{"compound": "InGa2P3", "space_group": "Imm2", "system": "+2% biaxial strain in the (001) plane, other dimensions held", "method": "PBEsol", "nearest-neighbor distance averaged over all atoms [Å]": 2.412, "shortest center-to-vertex distance in the Ga coordination polyhedron [Å]": 2.386, "d_max from Ga to its first coordination shell [Å]": 2.409}
{"compound": "3C-silicon carbide", "method": "MS2", "remark": "doubtful: it includes the strain energy of another functional's geometry", "formation energy per atom [eV/atom]": -0.23, "expt.": "formation enthalpy = -65.3 kJ/mol (cubic, beta, 298.15 K)"}
{"compound": "H2NiO2", "space_group": "P-3m1", "system": "at 1 GPa", "method": "r2SCAN+rVV10", "relative volume change [%]": -1.348}
{"compound": "cubic perovskite lanthanum cobalt oxide", "method": "PBEsol", "lattice parameter a [Å]": 3.777, "density [g/cm^3]": 7.575, "nearest-neighbor distance averaged over all atoms [Å]": 2.045, "shortest center-to-vertex distance in the Co coordination polyhedron [Å]": 1.889, "d_max from Co to its first coordination shell [Å]": 1.889, "expt.": "a = 3.82 Å (diffraction); LaCoO3 (perovskite, R-3c): density = 7.3 g/cm³ (from unit-cell volume)"}
{"compound": "Fe3PtNi8", "space_group": "Pmmm", "method": "PBEsol", "D(E) averaged from about 0.4 eV below to about 0.4 eV above E_F [states/eV per atom]": 0.890, "spin polarization near E_F [%]": -54.95, "largest on-site spin moment [μB]": 2.873}
{"compound": "tetragonal ordered Ge0.75Si0.25", "space_group": "P-4m2", "method": "PET-OMAD-S (machine-learned potential)", "bulk modulus K [GPa]": 70}
{"compound": "monoclinic Mn3PtNi8", "space_group": "C2/m", "method": "PBEsol", "mean bond length between the Mn site and its 12 nearest neighbours [Å]": 2.515}
{"compound": "tetragonal LaSiGeTaO8", "space_group": "I-4m2", "system": "-1.5% isotropic strain within the (100) plane", "method": "HSE06@PBE", "theoretical direct gap E_g,dir [eV]": 5.214}
{"compound": "hcp chromium metal", "space_group": "P63/mmc", "method": "PET-OMat-S (machine-learned potential)", "volume per atom [Å³ per atom]": 11.9, "expt.": "Cr (Im-3m): volume = 11.99 Å³/atom (diffraction)"}
{"compound": "monoclinic ordered In0.75Al0.25N", "space_group": "Pc", "system": "-1% isotropic strain within the (001) plane", "method": "MACE-MPA-0 (machine-learned potential)", "strain-induced change in total energy [meV per atom]": 2.141, "⟨σ_∥⟩ (tension positive) [GPa]": -2.369}
{"compound": "monoclinic Al4PAsSb2", "space_group": "Cm", "system": "+2% (100) biaxial strain, out-of-plane dimension fixed", "method": "MACE-MPA-0+D3(BJ) (machine-learned potential)", "remark": "without LO-TO splitting", "highest Γ-point phonon frequency [1/cm]": 393}
{"compound": "monoclinic Li2NiF5", "space_group": "C2/c", "method": "r²SCAN", "magnetic moment [μ_B/atom]": 0.00}